First-principles data

GeS2 [P42/nmc, #137] / r2SCAN+D3(BJ) / a-axis length: 3.474 angstrom / length of lattice vector c: 11.02 angstrom / theoretical density: 3.413 g cm⁻³ / average nearest-neighbor distance ⟨dNN⟩: 2.235 angstrom / mean bond length at the Ge site for 4-fold coordination: 2.235 angstrom [expt.: a = 3.469, c = 10.975 Å (powder, Rietveld refinement); GeS2 (orthorhombic, Fdd2): density 3.01 g/cm³ (298 K)]
In2Sc3Y2N7 [R3m, #160], biaxial ε∥ = -3%, (0001) plane / DD-PBE0 / calculated band-gap energy: 1.2 eV
Al6InP7 [Imm2, #44], at the lattice parameters of InGa6P7 / DFT-r2SCAN / average nearest-neighbor distance ⟨dNN⟩: 2.372 angstrom / ⟨dNN⟩ (Al site, 4-fold coordination): 2.368 angstrom
Zn4SSeTe2 [P3m1, #156] / DFT-PBEsol / mean atomic volume: 24 Å³/atom
Ti6BP2 [P-62m] / MACE-MPA-0 (machine-learned potential) (remark: without LO-TO splitting) / highest phonon wavenumber at q = 0 (without LO–TO splitting): 417 cm^-1
SnZrHfS6 [R3, #146], at a pressure of 1 GPa / DSH / calculated band-gap energy: 1.4 eV
AlAgPd2 [P4/mmm, #123] / PET-OMAD-S (machine-learned potential) / formation enthalpy: -0.6 eV atom⁻¹
GaAl2N3 [P63mc] / r2SCAN0 / calculated band-gap energy: 5.8 eV [expt.: GaAl2N3 (alloy, P63mc): band gap 4.87 eV (film, optical transmittance and reflectance)]
Ta2GeSi3 [Amm2, #38] / r2SCAN+rVV10 / mean atomic volume: 15 Å³/atom
WMoGa2O8F2 [P-4m2, #115], [100] axis strained uniaxially by +0.8% / DFT-PBEsol / total energy per atom referenced to zero strain: 0.468 meV/atom / longitudinal stress in uniaxial tension (+) or compression (−): 1.431 GPa
FeSi [Pm-3m, #221] / DFT-r2SCAN / K0: 268 GPa [expt.: bulk modulus 225 GPa (powder, experimental equation of state to 67 GPa)]
WMoSc2Mg2O8 [C2/m, #12], [010] axis strained uniaxially by -1.5% / DFT-PBEsol (remark: not the ground state) / maximum local spin moment: 0.986 Bohr magnetons / total energy per atom referenced to zero strain: 1.727 meV/atom / longitudinal stress in uniaxial tension (+) or compression (−): -3.248 GPa
Cu2Rh4Zr5Hf [I4mm, #107], +4.5% biaxial strain in (110), no Poisson relaxation / DFT-r2SCAN / average nearest-neighbor distance ⟨dNN⟩: 2.878 angstrom / shortest Cu–neighbor distance in the first coordination shell: 2.850 angstrom / maximum first-shell bond length around copper: 3.531 angstrom
ClF [P21/c, #14], at a pressure of 1.5 GPa / DFT (LDA) / calculated smallest direct gap: 1.423 eV
KScS2 [P-3m1] / DFT (LDA) (remark: without LO-TO splitting) / highest phonon wavenumber at q = 0 (without LO–TO splitting): 345 cm^-1
MoB [I41/amd, #141], [110]–[001] shear strain: +0.75% / DFT-HSE06 / average DOS within approximately ±0.2 eV of the Fermi level: 0.260 states/eV per atom / total energy per atom referenced to zero strain: 0.427 meV/atom / shear stress: 1.810 GPa